Calculated properties

Task: estimate the r²SCAN result for Rb2LiRuH6 [P-3m1] (remark: the crystal is unstable).
Answer: H2 release energy 0.46 eV per molecule

Task: estimate the r²SCAN result for NaNi4H8 [C2/m].
Answer: E_f -0.09 eV/atom

Experiment gives ThC2 (C2/c) a volume of 14.69 Å³/atom (diffraction).
Task: estimate the the RPA on the volume (on r²SCAN's orbitals) result for α-ThC2 [C2/c].
Answer: RPA equilibrium volume 15.44 Å³/atom

Task: estimate the r²SCAN result for Mg2Rh5GeB2 [P4/mbm].
Answer: G-modulus 99 GPa and Young's modulus of elasticity 257 GPa

Task: estimate the r²SCAN+rVV10 result for Na2SnAs2S6 [P-3].
Answer: calculated Eg 1.15 eV

Task: estimate the r²SCAN+rVV10 result for a Te17Se12(01-1) slab [P1] (remark: may be polar).
Answer: surface energy per unit area 0.20 J m⁻²

Task: estimate the r²SCAN result for CrFeP [Pnma].
Answer: E_f -0.51 eV/atom

Q: What does r²SCAN give for Co3Sn7 [Im-3m]?
A: The E_f is 0.12 eV/atom.